DFT results

At the DFT-PBEsol level, the neutral Al vacancy (next to 8 Al, 2 Nb and 2 V) in Al6 Nb1 V1 (P4/mmm, #123) (32-atom cell, chemical potentials of the pure elements) shows an E_f of 2.64 eV.
At the MS2 level, a neutral Sc-on-La antisite in La1 O3 Sc1 (P21/m, #11) (simulation box of 30 atoms) shows a theoretical largest spacing between adjacent energy levels near the Fermi level of 3.966 eV and a theoretical HOMO-LUMO gap of 3.966 eV. In the lab, undoped La1 O3 Sc1 (Pnma) shows a band gap of 6.0 eV (onset of optical conductivity).
According to rVV10, Pd12CuIn3 (P4/mmm) has a density of states N(E) averaged over approximately E_F ± 0.4 eV of 0.859 states/eV per atom.
According to DFT-r2SCAN, the (100) Cs1 Na1 S2 Zn1 surface (C2/c, #15) (10.0 Å thick) has a VBM depth below vacuum of 4.73 eV.
According to DFT-HSE06, the neutral K vacancy in K2 O6 Ru1 Ti1 (Fm-3m, #225) (simulation box of 40 atoms) has a density of states N(E) averaged over approximately E_F ± 0.4 eV of 0.349 states/eV per atom.
At the DFT (LDA) level, a neutral Sn-on-Ge antisite (next to 4 Si) in SnSi5Ge6 (P2) (24-atom cell, from the pure elements) (remark: doubtful: it includes the strain energy of another functional's geometry) shows an E_f of 0.29 eV.
According to OFR2, Nb2 Ta3 W5 (P2/m, #10) has a density of states N(E) averaged over approximately E_F ± 0.4 eV of 0.793 states/eV per atom.
At the DFT-r2SCAN level, a freestanding sheet of Br1 Ca1 O1 (C2/m, #12) (N = 3 layers) shows a VBM depth below vacuum of 7.81 eV.